We ran BEEF-vdW on ZrTa2Fe3 [No. 123] (FM) and found that its formation energy per atom is -0.2 eV atom⁻¹.

When YIn2AlAs4 [No. 139] is calculated with SCAN+rVV10 (remark: doubtful: it includes the strain energy of another functional's geometry), the formation energy per atom is -0.5 eV atom⁻¹.

We ran r²SCAN on AgInSn5 [P4/mmm] and found that its formation energy per atom is 0.2 eV atom⁻¹.

When BiNiO3 [No. 161] is calculated with vdW-DF-cx (remark: doubtful: it includes the strain energy of another functional's geometry), the formation energy per atom is -1.2 eV atom⁻¹.

When ordered Mg0.25Hg0.5Zn0.25Te [No. 160] is calculated with r²SCAN (remark: doubtful: it includes the strain energy of another functional's geometry), the formation energy per atom is -0.5 eV atom⁻¹.

We ran GGA-PBEsol on UMn2Ge2 [No. 139] and found that its formation energy per atom is -0.2 eV atom⁻¹.

When Ba2LaTaO6 [No. 12] is calculated with r²SCAN, the formation energy per atom is -3.4 eV atom⁻¹.

When CSe2 [Pnma] is calculated with SevenNet-0+D3(BJ) (machine-learned potential) (remark: doubtful: it relaxed to a cell whose proportions differ from the given one's by over 8%), the formation energy per atom is 0.7 eV atom⁻¹.

We ran MS-B86bl on PtCo3Al4 [No. 123] and found that its formation energy per atom is -0.7 eV atom⁻¹.

We ran MACE-MPA-0 (machine-learned potential) on AuSn [No. 191] (remark: doubtful: it relaxed to a cell whose proportions differ from the given one's by over 8%) and found that its formation energy per atom is 0.0 eV atom⁻¹. Experimentally, AuSn (P63/mmc) has a formation enthalpy of -30.5 kJ/mol, or -0.158 eV per atom (at 273 K, by metal solution calorimetry).

We ran GGA-PBEsol on Ni3Au2AgSb2 [No. 38] and found that its formation energy per atom is 0.1 eV atom⁻¹.

We ran GGA-PBEsol on Ba3CdO4 [No. 38] and found that its formation energy per atom is -2.2 eV atom⁻¹.

We ran HSE on Fr3HF2 [No. 164] and found that its formation energy per atom is -1.8 eV atom⁻¹.

We ran r²SCAN on ordered K0.2Na0.8I [No. 71] and found that its formation energy per atom is -1.6 eV atom⁻¹.

We ran RPA@r²SCAN on HfV3Pb2C2 [No. 156] and found that its formation energy per atom is -0.3 eV atom⁻¹.

When SnMoS2Se2 [No. 164] is calculated with HSE (remark: doubtful: it includes the strain energy of another functional's geometry), the formation energy per atom is -0.3 eV atom⁻¹.

We ran GGA-PBEsol on ZnScAlSeTe3 [No. 1] and found that its formation energy per atom is -0.6 eV atom⁻¹.

We ran MS0 on AgIn6Bi [No. 123] (remark: doubtful: it includes the strain energy of another functional's geometry) and found that its formation energy per atom is 0.0 eV atom⁻¹.

When AlBN2 [Aem2] is calculated with rSCAN (remark: doubtful: it includes the strain energy of another functional's geometry), the formation energy per atom is -1.2 eV atom⁻¹.

We ran PET-OMat-S (machine-learned potential) on LaPt2Ni [No. 123] and found that its formation energy per atom is -0.6 eV atom⁻¹.

We ran r²SCAN on Na3RuF7 [No. 8] (remark: doubtful: it includes the strain energy of another functional's geometry) and found that its formation energy per atom is -2.6 eV atom⁻¹.

We ran r²SCAN on BaCuO2 [No. 65] and found that its formation energy per atom is -1.7 eV atom⁻¹.

When CsAgRuCl6 [No. 149] is calculated with MACE-MPA-0 (machine-learned potential), the formation energy per atom is -1.0 eV atom⁻¹.

We ran r²SCAN on Pb7Se3Te4 [No. 166] (R-3m ordering, 14% unlike pairs) and found that its formation energy per atom is -0.6 eV atom⁻¹.

When ordered Cs0.5Rb1.5Cd2OSe2 [No. 1] is calculated with GGA-PBEsol, the formation energy per atom is -1.0 eV atom⁻¹.

We ran rVV10 on ordered GaSbSe1.5Te1.5 [No. 10] and found that its formation energy per atom is -0.2 eV atom⁻¹.

We ran BEEF-vdW on Y3Ge7 [Cmmm] (remark: doubtful: it includes the strain energy of another functional's geometry) and found that its formation energy per atom is -0.5 eV atom⁻¹.

We ran BEEF-vdW on PtNi9 [No. 187] (FM) (remark: doubtful: it includes the strain energy of another functional's geometry) and found that its formation energy per atom is 0.1 eV atom⁻¹. Experimentally, Pt0.1Ni0.9 (alloy, Fm-3m) has a formation enthalpy of -2.72 kJ/mol, or -0.0282 eV/atom (298 K, solid solution, from solid Pt and Ni).

We ran N12 on Co6AgRu2Al6 [No. 69] (remark: doubtful: it includes the strain energy of another functional's geometry) and found that its formation energy per atom is -0.4 eV atom⁻¹.

When Ba4RhAg3 [R-3m] is calculated with vdW-DF-C09, the formation energy per atom is -0.2 eV atom⁻¹.

We ran rev-vdW-DF2 on Ba2N [No. 166] and found that its formation energy per atom is -0.6 eV atom⁻¹.

When Co2AgSb4 [No. 166] is calculated with LAK (remark: doubtful: it includes the strain energy of another functional's geometry), the formation energy per atom is 0.2 eV atom⁻¹.